DFT results

tetragonal BaIn6Pb2 in P4/mmm, no. 123 by r2SCAN+SOC -> formation enthalpy -0.19 eV/atom
PdAgCuSe4 in Imma by GGA-PBEsol (remark: doubtful: two programs disagree under PBEsol) -> formation enthalpy -0.12 eV/atom
monoclinic ordered Na2Cd0.5Zn0.5Sn in C2/m, no. 12 by MACE-MPA-0 (machine-learned potential) -> formation enthalpy -0.17 eV/atom
tetragonal YHfGe in I4/mmm, no. 139 by r²SCAN -> formation enthalpy -0.72 eV/atom
GeSe3 in P21/m by SevenNet-l3i5 (machine-learned potential) (remark: doubtful: it includes the strain energy of another functional's geometry) -> formation enthalpy 0.02 eV/atom
monoclinic K2PbSnGeTe4 in Cm, no. 8 by WC (remark: doubtful: it includes the strain energy of another functional's geometry) -> formation enthalpy -0.50 eV/atom
Nb2MnRu3 in P4/mmm by mBEEF (remark: not the ground state; doubtful: it includes the strain energy of another functional's geometry) -> formation enthalpy -0.31 eV/atom
V2Pt2S6TeSe in Cm by GGA-PBEsol -> formation enthalpy -0.58 eV/atom
orthorhombic Au8In2SnPbSb4 in Cmmm, no. 65 by HSE06 -> formation enthalpy -0.03 eV/atom
tetragonal MnNiAl2 in P4/mmm, no. 123 by GGA-PBEsol -> formation enthalpy -0.46 eV/atom
orthorhombic SrLaVO4 in Cmmm, no. 65 by GGA-PBEsol -> formation enthalpy -2.97 eV/atom
rhombohedral LiAlSnPbO6 in R3, no. 146 by RPA@r2SCAN -> formation enthalpy -2.04 eV/atom
orthorhombic Hg2MnPN4 in Fmm2, no. 42 by HSE06 -> formation enthalpy 0.26 eV/atom
ordered GeSe0.75Te0.25, two-dimensional (2D) nanosheet by HSE06 (remark: doubtful: it includes the strain energy of another functional's geometry) -> formation enthalpy -0.10 eV/atom
AlSb in P63/mmc by r²SCAN -> formation enthalpy 0.02 eV/atom; vs measured: AlSb (F-43m): formation enthalpy -50.4 kJ/mol
cubic Cs2WI6 in Fm-3m, no. 225 by r²SCAN -> formation enthalpy -0.99 eV/atom
rhombohedral SiSb3 in R-3m, no. 166 by r²SCAN -> formation enthalpy 0.22 eV/atom
Lu2OIBr in C2/m by rev-vdW-DF2 -> formation enthalpy -2.25 eV/atom
PdB2SiO6 in R-3 by r²SCAN -> formation enthalpy -2.09 eV/atom
orthorhombic NbVN2 in Fdd2, no. 43 by vdW-DF -> formation enthalpy -1.31 eV/atom
monoclinic C28H14O6 in P2_1/c, no. 14 by PBEsol+D3 (remark: doubtful: it includes the strain energy of another functional's geometry) -> formation enthalpy -0.13 eV/atom
tetragonal BaAg2SnSe4 in P-42c, no. 112 by r²SCAN (remark: doubtful: the cell's symmetry or starting geometry may have kept it from a lower structure) -> formation enthalpy -0.72 eV/atom
ZnTaNbSb3 in I212121 by r²SCAN -> formation enthalpy -0.20 eV/atom
Sn3PtS7Te in R3m by MACE-MPA-0 (machine-learned potential) -> formation enthalpy -0.35 eV/atom
triclinic Sc2Re2BC2 in P1, no. 1 by r²SCAN -> formation enthalpy -0.49 eV/atom
orthorhombic ordered ZnGa1.5Al0.5In in Immm, no. 71 by GGA-PBEsol -> formation enthalpy 0.09 eV/atom
tetragonal PbHgSe2 in I-42d, no. 122 by GGA-PBEsol -> formation enthalpy -0.21 eV/atom
tetragonal Ag2CuAlTe4 in I-4, no. 82 by TM (remark: doubtful: it includes the strain energy of another functional's geometry) -> formation enthalpy -0.02 eV/atom
orthorhombic NaNbF3 in Imma, no. 74 by r²SCAN (remark: doubtful: the cells may be in different spin or electronic states, so their differences needn't come from the stated change) -> formation enthalpy -2.31 eV/atom
hexagonal PrPtPdGa in P6_3mc, no. 186 by GGA-PBEsol -> formation enthalpy -0.87 eV/atom
tetragonal YMnPtP2 in I-4m2, no. 119 by HSE06 (remark: doubtful: it includes the strain energy of another functional's geometry) -> formation enthalpy -0.66 eV/atom
K2YAsO4 in P2/m by SCAN+rVV10 (remark: doubtful: it includes the strain energy of another functional's geometry) -> formation enthalpy -2.20 eV/atom